How well do first-principles methods describe C18H10O4 (P-1)?

Volume: calculated: r²SCAN+D3(BJ)-ATM 9.864 Å³/atom; r²SCAN+rVV10 9.63 Å³/atom; r²SCAN+D3(BJ) 9.755 Å³/atom; rVV10 9.739 Å³/atom | experiment: 10.14 Å³/atom (173 K, diffraction)